Simulation summary

Within DFT-PBEsol, rhombohedral Sr₂AsCl (R3̄m, rhombohedral) is found to have an atomic volume of 30.1 A^3/atom. La3B2N4 (Immm) was studied in DFT-PBEsol, where its atomic volume equals 13.8 A^3/atom. Within DFT-PBEsol, SiC (Cm) is found to have an atomic volume of 10.8 A^3/atom. When SiC (R3m) is measured, the volume is 10.35 Å³/atom (diffraction). Within DFT-PBEsol, tetragonal ordered Fe₂Ga₀.₅Al₂.₅ (P4/mmm, tetragonal) is found to have an atomic volume of 12.2 A^3/atom. Within DFT-r2SCAN, YAuCuIn (F-43m) is found to have an atomic volume of 19.6 A^3/atom. Within rMS-RPBEl, cubic In₂Hf₆N (Fm3̄m, cubic) is found to have an atomic volume of 19.4 A^3/atom. monoclinic BaSb₂P (C2/m, monoclinic) was studied in DFT-PBEsol, where its atomic volume equals 30.8 A^3/atom. orthorhombic Co₂Ca₂SiN (Immm, orthorhombic) was studied in DFT-r2SCAN, where its atomic volume equals 16.5 A^3/atom.